First-principles data

GGA-PBEsol run on Ti3MoCN3 (space group No. 38) finished: lattice parameter a = 2.995 angstrom, b-axis lattice constant = 5.998 angstrom, c = 8.517 angstrom, volumetric mass density = 6.373 g/cm3, average nearest-neighbor distance = 2.079 angstrom, shortest Mo–neighbor distance in the first coordination shell = 2.069 angstrom
LDA run on YScAl2N4 (space group No. 10), (001) in-plane biaxial strain of -0.5% finished: lattice parameter a = 5.259 angstrom, b-axis lattice constant = 3.079 angstrom, c = 5.369 angstrom, volumetric mass density = 4.943 g/cm3, average nearest-neighbor distance = 2.120 angstrom, shortest N–neighbor distance in the first coordination shell = 2.068 angstrom
GGA-PBE run on GaAlNP (space group No. 156), (0001) in-plane biaxial strain of +1.6% finished: lattice parameter a = 3.576 angstrom, c = 11.62 angstrom, volumetric mass density = 3.658 g/cm3, average nearest-neighbor distance = 2.073 angstrom, shortest N–neighbor distance in the first coordination shell = 1.905 angstrom, maximum distance from N to its first-shell neighbors = 2.136 angstrom
PBE+U run on K2V2O5F2 (space group No. 15) finished: lattice parameter a = 13.62 angstrom, b-axis lattice constant = 7.782 angstrom, c = 7.555 angstrom, β angle of the conventional unit cell = 90.50 deg
GGA-PBEsol run on Hf2Zr2C3N (space group No. 166) finished: lattice parameter a = 3.265 angstrom, c = 31.95 angstrom, volumetric mass density = 9.956 g/cm3, average nearest-neighbor distance = 2.279 angstrom, shortest C–neighbor distance in the first coordination shell = 2.247 angstrom, maximum distance from C to its first-shell neighbors = 2.362 angstrom
GGA-PBE run on chlorargyrite (silver monochloride) finished: lattice parameter a = 5.606 angstrom, volumetric mass density = 5.404 g/cm3, average nearest-neighbor distance = 2.803 angstrom, shortest Ag–neighbor distance in the first coordination shell = 2.803 angstrom, maximum distance from Ag to its first-shell neighbors = 2.803 angstrom; vs experiment: a = 5.556 Å (rock salt), density = 5.57 g/cm³ (NaCl type)
GGA-PBE run on FeNiB (space group No. 8) finished: lattice parameter a = 7.176 angstrom, b-axis lattice constant = 4.230 angstrom, c = 7.084 angstrom, volumetric mass density = 7.744 g/cm3, average nearest-neighbor distance = 2.117 angstrom, β angle of the conventional unit cell = 90.23 deg
GGA-PBEsol run on ordered Si0.5Ge0.5 (space group No. 8) finished: lattice parameter a = 13.03 angstrom, b-axis lattice constant = 3.932 angstrom, c = 6.803 angstrom, volumetric mass density = 3.899 g/cm3, average nearest-neighbor distance = 2.388 angstrom, β angle of the conventional unit cell = 100.0 deg
GGA-PBEsol run on GeSiCSn (space group P3m1) finished: lattice parameter a = 3.708 angstrom, c = 6.182 angstrom, volumetric mass density = 5.221 g/cm3, average nearest-neighbor distance = 2.103 angstrom
r²SCAN run on Hf4Nb2CN5 (space group No. 164) finished: lattice parameter a = 3.098 angstrom, c = 16.40 angstrom, volumetric mass density = 11.96 g/cm3, average nearest-neighbor distance = 2.224 angstrom
rev-vdW-DF2 run on CrSSe (space group No. 156), (0001) in-plane biaxial strain of -0.5% finished: lattice parameter a = 3.374 angstrom, c = 22.11 angstrom, volumetric mass density = 4.967 g/cm3, average nearest-neighbor distance = 2.391 angstrom, shortest Cr–neighbor distance in the first coordination shell = 2.315 angstrom, maximum distance from Cr to its first-shell neighbors = 2.502 angstrom
r²SCAN run on ordered NbAs0.25P0.75 (space group No. 25) finished: lattice parameter a = 3.357 angstrom, b-axis lattice constant = 3.374 angstrom, c = 11.54 angstrom, volumetric mass density = 6.856 g/cm3, average nearest-neighbor distance = 2.547 angstrom, shortest Nb–neighbor distance in the first coordination shell = 2.530 angstrom
GGA-PBEsol run on CsHClF (space group No. 46), (010) in-plane biaxial strain of -1% finished: lattice parameter a = 8.242 angstrom, b-axis lattice constant = 6.969 angstrom, c = 6.623 angstrom, volumetric mass density = 3.289 g/cm3, average nearest-neighbor distance = 1.748 angstrom, shortest F–neighbor distance in the first coordination shell = 1.031 angstrom
GGA-PBE run on BaSrTi2O6 (BST 50/50) (space group No. 123), [110] axis strained uniaxially by +2% finished: lattice parameter a = 5.682 angstrom, c = 3.964 angstrom, volumetric mass density = 5.408 g/cm3, average nearest-neighbor distance = 2.157 angstrom, shortest Ti–neighbor distance in the first coordination shell = 1.982 angstrom, maximum distance from Ti to its first-shell neighbors = 2.035 angstrom
GGA-PBEsol run on Ge2Si (space group P3m1) finished: lattice parameter a = 3.961 angstrom, c = 19.37 angstrom, volumetric mass density = 4.375 g/cm3, average nearest-neighbor distance = 2.412 angstrom, smallest separation between any silicon atom and another atom = 2.398 angstrom
rev-vdW-DF2 run on Ga2PCl (space group No. 187) finished: lattice parameter a = 3.858 angstrom, c = 17.91 angstrom, volumetric mass density = 2.962 g/cm3, average nearest-neighbor distance = 2.476 angstrom
GGA-PBEsol run on HfSn2GeO8 (space group No. 47), (100) in-plane biaxial strain of -0.8% finished: lattice parameter a = 3.151 angstrom, b-axis lattice constant = 6.609 angstrom, c = 6.638 angstrom, volumetric mass density = 7.406 g/cm3, average nearest-neighbor distance = 1.994 angstrom, shortest Ge–neighbor distance in the first coordination shell = 1.932 angstrom
r²SCAN run on Hf2Ti5IrSi8 (space group No. 6), (010) in-plane biaxial strain of +2.4% finished: lattice parameter a = 6.615 angstrom, b-axis lattice constant = 3.659 angstrom, c = 10.28 angstrom, volumetric mass density = 6.765 g/cm3, average nearest-neighbor distance = 2.509 angstrom, shortest Si–neighbor distance in the first coordination shell = 2.383 angstrom
r²SCAN run on bixbyite diindium trioxide finished: lattice parameter a = 10.18 angstrom, volumetric mass density = 6.995 g/cm3, average nearest-neighbor distance = 2.144 angstrom, shortest In–neighbor distance in the first coordination shell = 2.139 angstrom, maximum distance from In to its first-shell neighbors = 2.233 angstrom; vs experiment: a = 10.117 Å (diffraction), density = 7040 kg/m³ (cubic)
GGA-PBE run on Al4P2AsSb (space group No. 25), [100] axis strained uniaxially by +1.5% finished: lattice parameter a = 4.116 angstrom, b-axis lattice constant = 8.120 angstrom, c = 5.693 angstrom, volumetric mass density = 3.199 g/cm3, average nearest-neighbor distance = 2.458 angstrom, shortest Al–neighbor distance in the first coordination shell = 2.425 angstrom
GGA-PBE run on GeBiGaSe4 (space group I-4m2) finished: lattice parameter a = 5.719 angstrom, c = 10.89 angstrom, volumetric mass density = 6.220 g/cm3, average nearest-neighbor distance = 2.740 angstrom, shortest Ga–neighbor distance in the first coordination shell = 2.575 angstrom, maximum distance from Ga to its first-shell neighbors = 2.863 angstrom
GGA-PBEsol run on ordered Mg0.5Cd0.5Cl2, sheet, uniaxial strain of -2% in the sheet plane, transverse to the shortest primitive vector finished: lattice parameter a = 6.470 angstrom, b-axis lattice constant = 7.307 angstrom, average nearest-neighbor distance = 2.518 angstrom, thickness d from the bottommost to the topmost atom = 2.871 angstrom, shortest Cd–neighbor distance in the first coordination shell = 2.606 angstrom, maximum distance from Cd to its first-shell neighbors = 2.637 angstrom
GGA-PBEsol run on WMoB4 (space group P-3m1), -1.2% biaxial strain in the (0001) plane finished: lattice parameter a = 2.966 angstrom, c = 28.00 angstrom, volumetric mass density = 10.06 g/cm3, average nearest-neighbor distance = 1.918 angstrom, shortest B–neighbor distance in the first coordination shell = 1.712 angstrom, maximum distance from B to its first-shell neighbors = 1.829 angstrom
GGA-PBEsol run on BAl2N3 (space group No. 156) finished: lattice parameter a = 2.940 angstrom, c = 7.202 angstrom, volumetric mass density = 3.291 g/cm3, average nearest-neighbor distance = 1.722 angstrom, shortest N–neighbor distance in the first coordination shell = 1.520 angstrom, maximum distance from N to its first-shell neighbors = 1.885 angstrom
GGA-PBE run on ScTaO4 (scandium orthotantalate) (space group No. 65), (001) in-plane biaxial strain of -1.2% finished: lattice parameter a = 6.639 angstrom, b-axis lattice constant = 6.857 angstrom, c = 3.159 angstrom, volumetric mass density = 6.694 g/cm3, average nearest-neighbor distance = 2.005 angstrom, shortest O–neighbor distance in the first coordination shell = 1.959 angstrom
GGA-PBE run on ordered Sn0.5Si0.5O2 (space group No. 65), under 6 GPa finished: lattice parameter a = 6.274 angstrom, b-axis lattice constant = 6.436 angstrom, c = 2.960 angstrom, volumetric mass density = 5.857 g/cm3, average nearest-neighbor distance = 1.838 angstrom, average distance from the Sn site to its 6 nearest neighbors = 2.042 angstrom
GGA-PBEsol run on Hf3Pt (space group No. 194), under 10 GPa finished: lattice parameter a = 5.819 angstrom, c = 4.923 angstrom, volumetric mass density = 16.81 g/cm3, average nearest-neighbor distance = 2.843 angstrom, shortest Pt–neighbor distance in the first coordination shell = 2.910 angstrom, maximum distance from Pt to its first-shell neighbors = 2.952 angstrom
PBE+U run on EuCdGeSe4 (space group Ama2) finished: lattice parameter a = 11.00 angstrom, b-axis lattice constant = 10.85 angstrom, c = 6.748 angstrom; vs experiment: a = 10.752, b = 10.627, c = 6.674 Å (293 K, X-ray diffraction, on the paper's own axes)
r²SCAN run on V6CN5 (space group No. 10), (001) in-plane biaxial strain of +1% finished: lattice parameter a = 5.087 angstrom, b-axis lattice constant = 2.932 angstrom, c = 7.092 angstrom, volumetric mass density = 6.087 g/cm3, average nearest-neighbor distance = 2.041 angstrom, shortest N–neighbor distance in the first coordination shell = 2.053 angstrom
GGA-PBE run on BiTaO4 (space group P-4m2) finished: lattice parameter a = 3.611 angstrom, c = 5.874 angstrom, volumetric mass density = 9.840 g/cm3, average nearest-neighbor distance = 2.140 angstrom; vs experiment: BiTaO4 (phase not stated): density = 9.149 g/cm³ (from XRD lattice parameters)
LDA run on H4NF Ih, (0001) in-plane biaxial strain of -1% finished: lattice parameter a = 4.298 angstrom, c = 7.132 angstrom, volumetric mass density = 1.078 g/cm3, average nearest-neighbor distance = 1.146 angstrom, shortest H–neighbor distance in the first coordination shell = 1.058 angstrom, maximum distance from H to its first-shell neighbors = 1.059 angstrom; vs experiment: unstrained H4NF (P63mc): a = 4.436, c = 7.158 Å (diffraction); unstrained H4NF (solid, P63mc): density = 1.015 g/cm³ (printed as specific gravity)
r²SCAN+D3(BJ) run on W3ReS4Se4 (space group P3m1), -1% biaxial strain in the (0001) plane finished: lattice parameter a = 3.202 angstrom, c = 25.51 angstrom, volumetric mass density = 8.662 g/cm3, average nearest-neighbor distance = 2.439 angstrom, shortest W–neighbor distance in the first coordination shell = 2.405 angstrom, maximum distance from W to its first-shell neighbors = 2.520 angstrom